At the DFT-HSE06 level, orthorhombic Co3Al2GeO8 (Imm2) ([100] axis strained by -2.25%, remaining dimensions unchanged) shows a largest spin moment on one atom of 2.494 μB.

At the DFT-PBE level, orthorhombic LaFeSn2 (Cmcm) shows a largest spin moment on one atom of 2.070 μB.

At the PW91 level, spinel MnRh2O4 shows a largest spin moment on one atom of 4.293 μB.

According to DFT-PBEsol, monoclinic CoZnO2 (Cm) has a largest spin moment on one atom of 2.273 μB.

At the DFT-PBEsol level, trigonal Ce2YScO6 (P3m1) (strained +4.5% in shear between [0001] and [1-100]) shows a largest spin moment on one atom of 0.886 μB, an energy relative to the unstrained cell of 6.269 meV/atom and a shear stress of 3.364 GPa.

According to DFT-r2SCAN, FeTa2O6 (P42/mnm) (spins alternating (001) planes) has a largest spin moment on one atom of 3.664 μB and an energy relative to the ferromagnetic start of 6.07 meV per Fe atom. Experiment gives FeTa2O6 (P42/mnm) an ordered moment of 4.08 μB (for Fe).

At the MS2 level, cubic Co3AlB (Pm-3m) shows a largest spin moment on one atom of 0.997 μB.

At the LDA (VWN) level, rhombohedral La2FeScO6 (R-3) (uniaxial strain ∥ [0001]: +3%) shows a largest spin moment on one atom of 3.860 μB.

According to PBE+U, Sr3InMnO6 (C2/c) has a largest spin moment on one atom of 3.830 μB.

At the DFT-PBEsol level, Mn3SSe2 (C2/m) (+3% biaxial strain in the (010) plane) shows a largest spin moment on one atom of 4.119 μB, an energy relative to the unstrained cell of 12.94 meV/atom and a mean in-plane stress, positive in tension of 3.904 GPa.

According to PBE+U, triclinic LiNiIrO4 (P1) has a largest spin moment on one atom of 1.790 μB.

At the DFT-r2SCAN level, tetragonal manganese dioxide (MnO2) (P4_2nm) (under biaxial strain of +1.5% in the (001) plane) shows a largest spin moment on one atom of 2.705 μB, an energy relative to the unstrained cell of 5.072 meV/atom and a mean in-plane stress, positive in tension of 6.195 GPa. In experiments on unstrained MnO2 (rutile, P42/mnm), the ordered moment is 2.34 μB (for Mn, neutron scattering).